{"formula": "L12 lanthanum tristannide", "sg": "Pm-3m", "xc": "DFT (PBE)", "volume [Å³/atom]": 27.9, "observed": "volume 27.34 Å³/atom (diffraction)"}
{"formula": "WMoS3Se", "sg": "P3m1", "case": "(0001) in-plane biaxial strain of +2%", "xc": "MACE-MPA-0+D3(BJ) (machine-learned potential)", "volume [Å³/atom]": 19.0}
{"formula": "Sn2PbSiGe4", "sg": "Pm", "xc": "r2SCAN+rVV10", "volume [Å³/atom]": 27.1}
{"formula": "PbHfO2S", "sg": "P4/mmm", "case": "pressure: 6 GPa", "xc": "DFT (PBE)", "volume [Å³/atom]": 16.9}
{"formula": "Sr3AsBi", "sg": "Pm-3m", "xc": "r2SCAN meta-GGA", "volume [Å³/atom]": 40.1}
{"formula": "SnSi4Ge5", "sg": "I-4m2", "case": "-0.5% [110] uniaxial strain", "xc": "GFN1-xTB (tight binding)", "volume [Å³/atom]": 23.9}
{"formula": "GaB2N3", "sg": "Imm2", "case": "(001) in-plane biaxial strain of +1.6%", "xc": "DFT (PBEsol)", "volume [Å³/atom]": 7.6}
{"formula": "Pt3Fe", "sg": "P4/mmm", "case": "(001) in-plane biaxial strain of +2.4%", "xc": "MACE-MPA-0 (machine-learned potential)", "volume [Å³/atom]": 15.2, "observed": "unstrained Pt3Fe (Pm-3m): volume 14.42 Å³/atom (diffraction)"}
{"formula": "WP2", "sg": "C2/m", "case": "+1% biaxial strain in the (010) plane", "xc": "SevenNet-0 (machine-learned potential)", "volume [Å³/atom]": 15.0, "observed": "unstrained WP2 (C2/m): volume 14.60 Å³/atom (diffraction)"}
{"formula": "TiNbMo2", "sg": "Imm2", "xc": "rev-vdW-DF2", "volume [Å³/atom]": 16.3}
{"formula": "Sn2GeSiO8", "sg": "Cmm2", "case": "(001) in-plane biaxial strain of -1%", "xc": "MACE-MPA-0 (machine-learned potential)", "volume [Å³/atom]": 10.5}
{"formula": "TiMoN2", "sg": "P63/mmc", "case": "pressure: 12 GPa", "xc": "DFT (PBEsol)", "volume [Å³/atom]": 9.3}
{"formula": "Cd7SeTe6", "sg": "R-3m", "xc": "PET-OMAD-S (machine-learned potential)", "volume [Å³/atom]": 26.3}
{"formula": "CuAu-ordered InGaSb2", "case": "(001) in-plane biaxial strain of +1%", "xc": "DFT (PBE)", "volume [Å³/atom]": 34.0}
{"formula": "MnFeTe2", "sg": "P-3m1", "xc": "MACE-MPA-0 (machine-learned potential)", "volume [Å³/atom]": 20.8}
{"formula": "RhCoAl2", "sg": "P4/mmm", "case": "+0.75% [100] uniaxial strain", "xc": "MACE-MPA-0 (machine-learned potential)", "volume [Å³/atom]": 12.7}
{"formula": "HfNbO4", "sg": "P-4m2", "case": "-0.75% [100] uniaxial strain", "xc": "BLYP", "volume [Å³/atom]": 11.5}
{"formula": "FeNi4", "sg": "C2/m", "case": "+1.6% uniaxial strain along [100]", "xc": "CHGNet 0.3.0 (machine-learned potential)", "volume [Å³/atom]": 10.9}
{"formula": "TlGaSSe", "sg": "P-6m2", "xc": "PET-OMat-S+D3(BJ) (machine-learned potential)", "volume [Å³/atom]": 25.9}
{"formula": "GeSi3O8", "sg": "C2", "case": "-1.6% [010] uniaxial strain", "xc": "r2SCAN meta-GGA", "volume [Å³/atom]": 14.2}
{"formula": "4H-ZnS", "sg": "P63mc", "xc": "DFT (PBE)", "volume [Å³/atom]": 20.3, "observed": "volume 19.81 Å³/atom (4-layer polytype, diffraction)"}
{"formula": "CuInGeS4", "sg": "I-4", "case": "+1.2% biaxial strain in the (001) plane", "xc": "CHGNet 0.3.0 (machine-learned potential)", "volume [Å³/atom]": 23.1}
{"formula": "Sr2TiSnO6", "sg": "P4/mmm", "xc": "DFT (PBE)", "volume [Å³/atom]": 13.2}
{"formula": "NbTaV2O8", "sg": "Pm", "case": "(001) in-plane biaxial strain of +0.5%", "xc": "MACE-MPA-0 (machine-learned potential)", "volume [Å³/atom]": 11.7}
{"formula": "HgSnCO", "sg": "R3m", "xc": "WC", "volume [Å³/atom]": 16.4}
{"formula": "Mg5ZnO6", "sg": "C2/m", "case": "(010) in-plane biaxial strain of +0.75%", "xc": "SevenNet-l3i5 (machine-learned potential)", "volume [Å³/atom]": 9.8}
{"formula": "Cu4In7Sn", "sg": "P-43m", "xc": "DFT (PBE)", "volume [Å³/atom]": 21.6}
{"formula": "α-MoB2", "sg": "P6/mmm", "xc": "DFT (PBEsol)", "volume [Å³/atom]": 8.6, "observed": "volume 8.36 Å³/atom (diffraction)"}
{"formula": "Ba3Sn2TiO9", "sg": "P4/mmm", "case": "-0.8% biaxial strain in the (100) plane", "xc": "rigid-ion Morse (force field)", "volume [Å³/atom]": 13.5}
{"formula": "InGaAlSb3", "sg": "P3m1", "xc": "PET-OMat-S+D3(BJ) (machine-learned potential)", "volume [Å³/atom]": 30.9}
{"formula": "CuVOSe", "sg": "Pmm2", "xc": "DFT (PBEsol)", "volume [Å³/atom]": 14.4}
{"formula": "WTiO4", "sg": "Cmmm", "case": "pressure: 2 GPa", "xc": "PET-OMAD-S (machine-learned potential)", "volume [Å³/atom]": 10.7}